DFT results

| crystal | symmetry | case | method | volume [A^3/atom] | experimental value |
|---|---|---|---|---|---|
| In3PAsSb | Cm | -3.6% (001) biaxial strain | DFT-r2SCAN | 28.4 | - |
| MgAg | R-3m | - | SevenNet-0 (machine-learned potential) | 19.0 | MgAg (Pm-3m): volume = 18.00 Å³/atom (diffraction) |
| InLi3O2 | Cmme | - | r2SCAN+D4 | 13.9 | - |
| TiMoAl | F-43m | - | WC | 18.5 | - |
| TaSbS5 | P2/m | - | MACE-MPA-0 (machine-learned potential) | 24.9 | - |
| ordered Hf0.75Zr0.25O2 | Amm2 | [001] axis strained uniaxially by +0.5% | DFT-PBE | 11.3 | - |
| TiIrO4 | Cmmm | [001] axis strained uniaxially by +1.5% | MACE-MPA-0 (machine-learned potential) | 11.1 | - |
| ordered Mg0.75Zn0.25O | Cmmm | [010] axis strained uniaxially by -1.6% | DFT-PBEsol | 9.5 | - |
| MgGeN2 | P-6m2 | - | MACE-MPA-0 (machine-learned potential) | 11.6 | - |
| In2GaN3 | Cm | - | RPBE | 15.2 | - |
| ordered Sn0.125Ge0.875Se | Cm | +0.8% (001) biaxial strain | rVV10 | 25.8 | - |
| GaAl2As3 | P3m1 | - | DFT-PBEsol | 22.9 | - |